First-principles data

Crystal & Space group & Functional & Result & measured \\
\hline
rhombohedral Sc$_4$InN$_5$ & #166 & rSCAN & hole mass (harmonic mean over directions) 0.398 m_e & - \\
trigonal Te & P3121 & PET-MAD-S 1.6+D3(BJ) (machine-learned potential) & volume 34.9 Å³ per atom & volume 34.00 Å³/atom (diffraction) \\
α-cesium tin iodide & #221 & DFT-PBEsol & volume 46.6 Å³ per atom & CsSnI3 (Pnma): volume 43.59 Å³/atom (300 K, diffraction) \\
orthorhombic In$_3$PAs$_2$ & #44 & PET-OMAD-S (machine-learned potential) & formation energy -0.20 eV per atom & - \\